Na3P (P63/mmc): calculated and measured properties

### Density
| source | value | notes |
|---|---|---|
| HSE06+D3 | 1.96 g/cm³ | calculated |
| measured | 1.74 g/cm³ | hexagonal, calculated density |
| measured | 1.75 g/cm³ | X-ray density |

### Volume
| source | value | notes |
|---|---|---|
| HSE06+D3 | 21.13 Å³/atom | calculated |
| measured | 23.32 Å³/atom | 165 K, diffraction |

### Formation energy
| source | value | notes |
|---|---|---|
| HSE06+D3 | -0.472 eV/atom | calculated |
| measured | -32 kcal/mol, or -0.347 eV/atom | formation enthalpy, Na3As type |